At the PBEsol level, CsPd2H (Fd-3m) shows a volume of 17.9 A^3/atom.
According to r2SCAN+rVV10, K2PbO3 (Cmc21) has a volume of 18.1 A^3/atom. Experimentally, K2PbO3 (P63/mcm) has a volume of 15.87 Å³/atom (diffraction).